* FrAuS (Cmcm, No. 63): r²SCAN ⟨ε∞⟩ 4.137, mean long-wavelength refractive index 2.034
* ordered Hf₀.₅Ti₀.₅SiO₄ (C222, No. 21), -0.75% uniaxial strain parallel to [010]: HSE06 calculated energy band gap 4.05 eV
* ordered In₀.₇₅Ga₀.₂₅P (P4̄m2, No. 115): HSE06 calculated direct gap Eg,dir 1.559 eV; vs experiment: In0.75Ga0.25P (P63mc): band gap = 1.6 eV (nanostructure, 10 K, photoluminescence assigned to band-to-band emission)
* Mo₃Cu (Immm, No. 71): SG4 density of states within about 0.2 eV of the Fermi energy 0.782 states/eV per atom, average band velocity magnitude at EF 4.050 10⁵ m/s
* Al₂TiO₅ (Cmcm, No. 63), lattice fixed to that of Sc₂TiO₅: HSE06+BSE electron–hole binding energy of the lowest direct excitonic state 0.879 eV, lowest bright exciton energy 3.678 eV, BSE refractive index at 589 nm 2.123; vs experiment: unstrained Al2TiO5 (orthorhombic, Cmcm): refractive index = 2.04 (at 589 nm, greatest principal value)
* PNO (Cc, No. 9): G0W0+BSE electron–hole binding energy of the lowest direct excitonic state 1.650 eV, lowest bright exciton energy 6.986 eV, BSE refractive index at 589 nm 1.742
* TiZr₂S₃Se₃ (P3m1, No. 156): r2SCAN+D3(BJ) lowest optical phonon frequency at Γ (imaginary shown as negative) 24.09 cm⁻¹
* VPd (P4/nmm, No. 129): MS-PBEl atomic volume 14.1 Å^3/atom
* BiTaO₄ (Cm, No. 8): r2SCAN+D3(BJ) lowest optical phonon frequency at Γ (imaginary shown as negative) 90.11 cm⁻¹, ⟨ε∞⟩ 4.813, mean long-wavelength refractive index 2.194
* Ti₄Zn₃ (P6/mmm, No. 191): PBEsol density of states within about 0.2 eV of the Fermi energy 1.226 states/eV per atom, G_VRH 59.78 GPa, polycrystalline Young's modulus (Hill) 154.5 GPa, C11 211.5 GPa, C12 87.67 GPa, C13 79.67 GPa
* ScPt6Cu (P4/mmm): HSE06 density of states within about 0.2 eV of the Fermi energy 0.721 states/eV per atom
* CdBeZn2O4 (I-42m): PBE0 calculated direct gap Eg,dir 3.418 eV, G_VRH 54.16 GPa, polycrystalline Young's modulus (Hill) 144.9 GPa, C11 219.0 GPa, C12 133.3 GPa, C13 129.5 GPa
* L12 Au₃Cu, -1.5% uniaxial strain parallel to [111]: HSE06 lowest optical phonon frequency at Γ (imaginary shown as negative) 83.38 cm⁻¹
* AgSn₂Te₃ (Immm, No. 71): HSE06 atomic volume 29.0 Å^3/atom
* Al₃N₂P (I4̄m2, No. 119): r2SCAN+D3(BJ) E_form -1.09 eV/atom
* GeSbSe₃ (R3̄, No. 148): SevenNet-0+D3(BJ) (machine-learned potential) incompressibility 22 GPa